Computed values

rubidium cadmium tribromide (RbCdBr3) (No. 221); GW (G0W0@PBE); calculated energy gap: 1.97 eV
W2MoCrC4 (No. 25), -0.5% equibiaxial strain in (001); GGA-PBEsol; mean atomic volume: 9.7 Å³ per atom
Y2Mn2N3Cl3 (No. 187); PET-OMat-S (machine-learned potential); mean atomic volume: 18.1 Å³ per atom
cobalt monoboride (CoB) (No. 62), 2.5 GPa; r²SCAN; calculated energy gap: 0.00 eV; vs experiment: CoB (Pnma) at ambient pressure: band gap = 0 eV (a metal, no gap)
MgS (P63mc); PBE+D3(BJ); mean atomic volume: 22.2 Å³ per atom; vs experiment: MgS (Fm-3m): volume = 17.61 Å³/atom (diffraction)
LuInGa2O6 (No. 164), same cell size and shape as ScInGa2O6; GGA-PBEsol (remark: without LO-TO splitting); highest-frequency Γ mode without LO–TO splitting: 698 cm-1
PbSi3CGe3 (No. 160), 6 GPa; r²SCAN; calculated energy gap: 0.00 eV
TiSiC2 (P3m1), on the lattice of TaSiC2; r²SCAN; average nearest-neighbor distance: 1.860 Å; average distance from the Ti site to the atoms in its nearest-neighbour shell: 2.256 Å
Si3C2Ge (No. 119), +1.6% strain along [110], no Poisson relaxation; GGA-PBEsol; mean density of states in a window of roughly ±0.2 eV centred on EF: 0.201 states/eV per atom
WTaSSe3 (No. 156); optB88-vdW; mean density of states in a window of roughly ±0.2 eV centred on EF: 0.462 states/eV per atom
SnMoSe4, sheet; GGA-PBE; workfunction: 5.31 eV
magnesium dibromide (MgBr2) (No. 194); PET-OMat-S (machine-learned potential); bulk modulus: 28 GPa